DFT results

[HSE] tetragonal LaYAl₂O₆ (space group I4̄2m), -1.5% uniaxial deformation along [001]: theoretical band gap = 5.3 eV
[PBE+D3(BJ)] 1T-HfS₂: second-order elastic constant C33 = 44.47 GPa, second-order elastic constant C44 = 12.54 GPa, Poisson's ratio from the Hill-averaged bulk and shear moduli = 0.210
[LDA] Fe4SeTe3 (space group P4mm), -1.5% uniaxial strain along [100]: N(E) within ~0.2 eV of E_F = 0.670 states/eV per atom, spin polarization around the Fermi energy = 18.00 %, largest atomic spin magnetic moment = 2.306 Bohr magnetons
[PET-MAD-S 1.6 (machine-learned potential)] tetragonal ordered Sn₀.₅Ge₁.₅Pb (space group I4̄m2), +1.5% (001) biaxial strain, out-of-plane dimension fixed: E_strained − E_unstrained = 4.381 meV per atom, half-trace of the in-plane stress tensor (compression negative) = 1.462 GPa
[PET-OMat-S (machine-learned potential)] tetragonal CoRhAl₂ (space group P4/mmm): arithmetic mean of the Voigt and Reuss shear moduli = 97.57 GPa, polycrystalline Young's modulus (Hill) = 248.0 GPa, second-order elastic constant C11 = 270.8 GPa, second-order elastic constant C12 = 140.1 GPa, second-order elastic constant C13 = 126.9 GPa, second-order elastic constant C33 = 293.8 GPa
[PET-OMAD-S (machine-learned potential)] rhombohedral Hf₂Ti₂VN₅ (space group R3̄m), -4.5% uniaxial deformation along [112̄0]: atomic volume = 10 Å^3/atom
[MACE-MPA-0 (machine-learned potential)] orthorhombic BaSr₂Ti₃O₉ (space group Cmmm), +2% (001) biaxial strain, out-of-plane dimension fixed: E_strained − E_unstrained = 12.07 meV per atom, half-trace of the in-plane stress tensor (compression negative) = 7.298 GPa
[MACE-MPA-0 (machine-learned potential)] GdYSi4 (space group I-4m2), +3.38% shear strain between [001] and [100]: E_strained − E_unstrained = 2.779 meV per atom, τ = 1.379 GPa
[r²SCAN] rhombohedral ordered Ge₀.₅Si₂.₅N₄ (space group R3̄m): atomic volume = 9 Å^3/atom
[PET-OMat-S+D3(BJ) (machine-learned potential)] hexagonal ordered W₀.₇₅Mo₀.₂₅S₂ (space group P6̄m2), -1.2% (0001) biaxial strain: atomic volume = 17 Å^3/atom
[PBE+D3(BJ)] trigonal Al₃P₂As (space group P3m1), +0.5% uniaxial deformation along [0001]: E_strained − E_unstrained = 0.240 meV per atom, longitudinal stress in uniaxial tension (+) or compression (−) = 0.729 GPa
[GFN1-xTB (tight binding)] trigonal NbW₂MoSe₈ (space group P3m1), -1.2% (0001) biaxial strain: atomic volume = 18 Å^3/atom
[SevenNet-0 (machine-learned potential)] In3AlO6 (space group R3), -0.75% uniaxial strain along [1-100]: E_strained − E_unstrained = 0.397 meV per atom, longitudinal stress in uniaxial tension (+) or compression (−) = -1.416 GPa
[rSCAN] L12 FePt₃ (space group Pm3̄m) (remark: not the ground state): net magnetic moment μ = 1.2 Bohr magnetons per atom [observed: FePt3 (disordered, Fm-3m): saturation moment per atom = 1 μB (disordered by plastic deformation, 24.9 at.% Fe)]
[GGA-PBEsol] orthorhombic SrBiO₂I (space group Cmcm), -1.5% strain along [100], no Poisson relaxation: lowest optical phonon frequency at Γ (imaginary shown as negative) = 60.89 cm-1
[r²SCAN] orthorhombic HfSn₂GeO₈ (space group Cmm2), +3% strain along [100], no Poisson relaxation: theoretical band gap = 2.4 eV
[r²SCANh] monoclinic K₂WO₄ (space group C2/m): theoretical band gap = 6.0 eV
[HSE06@PBE] tetragonal Ta₂O₅ (space group I4/mmm): theoretical band gap = 3.5 eV [observed: Ta2O5 (phase not stated): band gap = 4.2 eV (300 K)]
[WC] monoclinic ordered WGe₀.₅Si₁.₅ (space group Cm) (remark: doubtful: it includes the strain energy of another functional's geometry): heat of formation = -0.3 eV/atom
[rev-vdW-DF2] orthorhombic Sb₂ScAlO₆ (space group Pmm2): density = 5.350 g/cm^3, avg. NN distance r_NN = 1.949 Å, a = 3.714 Å, b = 7.315 Å, c-axis length = 4.701 Å, mean distance between the scandium site and the 5 closest atoms = 2.028 Å
[GGA-PBEsol] Nb2O5 (space group I4/mmm): density = 3.365 g/cm^3, avg. NN distance r_NN = 1.904 Å, a = 5.226 Å, c-axis length = 9.607 Å, shortest interatomic distance involving Nb = 1.884 Å [observed: Nb2O5 (phase not stated): density = 4.55 g/cm³]
[GGA-PBEsol] monoclinic CoNiSi₄ (space group C2/m), shear strain of +6.75% between the [010] and [001] directions: N(E) within ~0.4 eV of E_F = 0.189 states/eV per atom, E_strained − E_unstrained = 16.23 meV per atom, τ = 6.032 GPa
[PBE+D3(BJ)] hexagonal VTaSe₄ (space group P6̄m2), -3% (0001) biaxial strain, out-of-plane dimension fixed: net magnetic moment μ = 0.2 Bohr magnetons per atom
[SevenNet-l3i5 (machine-learned potential)] CdTiO3 (space group Pnma): atomic volume = 11 Å^3/atom [observed: CdTiO3 (Pna21): volume = 11.03 Å³/atom (diffraction)]